Computed values

compound  symmetry  system  experiment  method  remark  result
BiSb5Se2Te7  P3m1, trigonal  S-on-Se substitution (S(Se)) (3-fold site), substituted fraction x = 1/6  -  HSE06+D3(BJ)  -  calculated max. energy gap near EF 0.514 eV; calculated gap between the highest occupied and lowest unoccupied levels 0.514 eV
Ga3In2AsSb4(0 1 0) surface  Imm2, orthorhombic  8.8 Å thin film  -  HISS  -  calculated Eg 1.0 eV
RuY6I10  P-1, triclinic  neutral Ru-on-I antisite defect (Ru(I)) (site 2 of 5), 34-atom supercell  -  r2SCAN+D3(BJ)  -  calculated max. energy gap near EF 0.237 eV; calculated gap between the highest occupied and lowest unoccupied levels 0.178 eV
Al2BAs3  Imm2, orthorhombic  neutral As monovacancy (V(As)) (next to 1 B), 30-atom supercell, referenced to the pure elements  -  LDA  doubtful: it includes the strain energy of another functional's geometry  ΔEf 3.5 eV
InNiSb  F-43m  neutral Sb-on-Ni antisite, 24-atom cell  -  r2SCAN+rVV10  doubtful  D(E) averaged from about 0.4 eV below to about 0.4 eV above EF 0.416 states/eV per atom
ilmenite-type ZnSnO3  R-3  -  optical gap = 3.7 eV (at an unstated temperature, by optical absorption)  HSE06  -  calculated minimum direct band gap 3.495 eV
wurtzstannite MnCu2GeS4  -  -  ordered moment = 4.3 μB (for Mn, neutron diffraction)  PBEsol  -  maximum spin magnetic moment on a single atom 4.012 Bohr magnetons
Zn3SSeTe  Pm  Bi substituting for Te (site 1 of 2), 1 in 4  -  TM  -  calculated gap between the highest occupied and lowest unoccupied levels 0.000 eV
Zn5NiTi2(1 0 0) surface  I4/mmm, tetragonal  9.6 Å thin film  -  LDA  -  magnetic moment 0.0 μB per atom
In4ZnSb4Se  Cm, monoclinic  -  -  PBEsol  -  volume 32 Å^3/atom
InGaAl3P5  P1  Ge substituting for Al (site 2 of 3), 1 in 12  -  r2SCAN+D3(BJ)-ATM  doubtful: it includes the strain energy of another functional's geometry  substitution energy 2.3 eV
IrZrAs(1 0 0) surface  Imm2, orthorhombic  8.3 Å thin film  -  mBEEF  doubtful: it includes the strain energy of another functional's geometry  surface energy per unit area 1.8 J/m2
Cu2ZnGeS2Se2  Pmn21  (110) surface, 10.0 Å film  -  HSE06  doubtful: it includes the strain energy of another functional's geometry  surface energy per unit area 0.2 J/m2
Al4Ni2CoIr  R-3m, rhombohedral  Pd-on-Ir substitution (Pd(Ir)), substituted fraction x = 1/4  -  r2SCAN+rVV10  doubtful: it includes the strain energy of another functional's geometry  substitution energy 0.4 eV
ZrSc3O  Pm-3m, cubic  neutral O monovacancy (V(O)), 35-atom supercell, referenced to the pure elements  -  PBEsol  -  ΔEf 5.7 eV
CoCr3  Pm-3n, cubic  neutral Cr monovacancy (V(Cr)), 32-atom supercell, Cr-rich conditions  -  r2SCAN  doubtful  ΔEf 1.7 eV
SnGeO4  Cmmm, orthorhombic  -  -  rigid-ion Morse (force field)  -  volume 11 Å^3/atom
MgHN  Ama2  (110) surface, 5.3 Å film  -  mBEEF  -  calculated minimum direct band gap 2.393 eV
InFeB2O6  R-3  Hg substituting for In, 1 in 7  -  PBEsol  not the ground state  net spin magnetic moment per cell 34 Bohr magnetons; maximum spin magnetic moment on a single atom 3.973 Bohr magnetons
Pt2Tl2O7  Fd-3m, cubic  In-on-Tl substitution (In(Tl)), substituted fraction x = 1/8  -  HSE06  doubtful: it includes the strain energy of another functional's geometry  substitution energy -2.4 eV
Zn3Rb6PTe5  P1, triclinic  middle pair  -  LDA  -  net spin magnetic moment per cell 2 Bohr magnetons; maximum spin magnetic moment on a single atom 0.775 Bohr magnetons
Cs4Se2TeS3  P1, triclinic  -  -  r2SCAN  -  alloy formation enthalpy from the Cmc21 parent compounds Cs2SeS2 and Cs2SeTe2 14.44 meV/atom
RbK2V3Cl18  Imm2  -  -  PBEsol  -  E_form -1.3 eV atom⁻¹
Zr3Hf3CN5  Pmm2, orthorhombic  neutral Hf monovacancy (V(Hf)) (site 2 of 3), 24-atom supercell, referenced to the pure elements  -  SevenNet-0 (machine-learned potential)  -  ΔEf 4.1 eV
GaAlS3  -  neutral Ga-on-Al antisite in a sheet, 20-atom cell  -  HSE12s  -  electron affinity (EA) 4.1 eV
Pt3CrY2Si4  P-4m2, tetragonal  neutral Pt monovacancy (V(Pt)) (5-fold site), 30-atom supercell, referenced to the pure elements  -  MS-B86bl  doubtful: it includes the strain energy of another functional's geometry  ΔEf 3.1 eV
Si8C2Sn3Ge3  C2  -  -  PBEsol  -  volume 20 Å^3/atom
SrH2PbO2Br2  Cm  (010) surface, 4.0 Å film  -  MACE-MPA-0 (machine-learned potential)  -  surface energy per unit area 0.3 J/m2
L12 Pd3Ti  -  Sc-on-Ti substitution (Sc(Ti)), dopant: Sc, 25%  -  WC  doubtful: the average over energy may be far from the value at the Fermi level itself, and can even change the other way  D(E) averaged from about 0.4 eV below to about 0.4 eV above EF 0.265 states/eV per atom
Pt3SeS5  -  Sb-on-Pt substitution (Sb(Pt)) (next to 6 S) in a sheet, substituted fraction x = 1/9  -  PBEsol  doubtful  electron affinity (EA) 4.5 eV
NiAg2Sr2O2Se2  I4/mmm, tetragonal  -  -  PBEsol  -  volume 17 Å^3/atom
Cu8Co  I4/mmm, tetragonal  -  -  EAM (force field)  -  elastic stiffness coefficient c44 79.71 GPa; highest zone-center phonon frequency of the computed cell 246.4 cm-1; VRH Poisson's ratio 0.332; aggregate compressional wave velocity VP 4.763 km/s; transverse elastic wave velocity in the polycrystal 2.391 km/s; ΘD (elastic) 351.1 K